Simulation summary

crystal & symmetry & case & theory & remark & result & measured \\
\hline
sulvanite VCu3S4 & P-43m & using the r²SCAN-relaxed structure & DD-RSH-CAM with spin-orbit coupling & - & computed least direct gap 2.86 eV & - \\
monoclinic lithium triniobate & P21/c & - & DFT-PBEsol & - & static dielectric constant 35.6 & static permittivity = 34 (ceramic, at microwave frequency) \\
stibnite Sb2S3 & Pnma & - & rev-vdW-DF2 & - & isotropic shear modulus 16.6 GPa; isotropic Young's modulus 42.1 GPa; isotropic Poisson's ratio 0.267; elastic constant C11 35.2 GPa; elastic constant C12 17.5 GPa; elastic constant C13 14.7 GPa & - \\
BiSbTeSe2 & R3m & - & BLYP & it relaxed far from the starting structure & computed least direct gap 1.15 eV & BiSbTeSe2 (tetradymite solid solution, R-3m): band gap = 0.3 eV (77 K, scanning tunneling spectroscopy) \\
monoclinic InSb2Se4Br & C2/m & - & rVV10 & - & computed least direct gap 0.98 eV & band gap = 1.35 eV (UV-vis diffuse reflectance) \\
orthorhombic titanium(III) oxychloride & Pmmn & - & r²SCAN+D4 & - & isotropic shear modulus 25.1 GPa; isotropic Young's modulus 61.3 GPa; isotropic Poisson's ratio 0.223; elastic constant C11 83.6 GPa; elastic constant C12 27.0 GPa; elastic constant C13 15.3 GPa & - \\
cubic scandium trifluoride & - & - & HSEsol & - & static dielectric constant 6.8 & - \\
Zn2MoO4(TeO3) & P21 & - & rVV10 & - & lattice constant a 5.223 Å; lattice constant b 8.518 Å; lattice constant c 7.319 Å; cell angle β 99.51 degrees & - \\
cubic InTiPd2 & Fm-3m & - & DFT-PBE & - & volume 16.8 Å³/atom & - \\
orthorhombic ZnSO4·7H2O & P212121 & - & DFT (r2SCAN) & - & volume 8.8 Å³/atom & - \\
α-SnO & P4/nmm & - & rev-vdW-DF2 & - & lattice constant a 3.844 Å; lattice constant c 4.870 Å & a = 3.802, c = 4.836 Å (litharge type (B10), 299 K) \\
half-Heusler PdErSb & - & - & hybrid DFT (HSE06) & 4f levels left out & computed band gap 0.42 eV & band gap = 0.28 eV (polycrystal, Arrhenius slope of high-temperature resistivity) \\
skutterudite CoAs3 & Im-3 & - & vdW-DF2 & - & computed band gap 0.00 eV & band gap = 0.18 eV (skutterudite, polycrystal, hot-pressed, resistivity) \\
orthorhombic strontium hydride & - & - & BEEF-vdW & - & lattice constant a 6.431 Å; lattice constant b 3.889 Å; lattice constant c 7.374 Å & a = 6.382, b = 3.874, c = 7.322 Å (powder X-ray diffraction, on the paper's own axes) \\
D022 titanium trialuminide & I4/mmm & - & HSE06+D3 & - & formation energy -0.45 eV/atom & formation enthalpy = -149.6 kJ/mol, or -0.38763 eV/atom (from fcc Al and alpha-Ti) \\
tetragonal NbTbBa2O6 & I4/m & - & r²SCANh & 4f levels left out & computed least direct gap 4.47 eV & - \\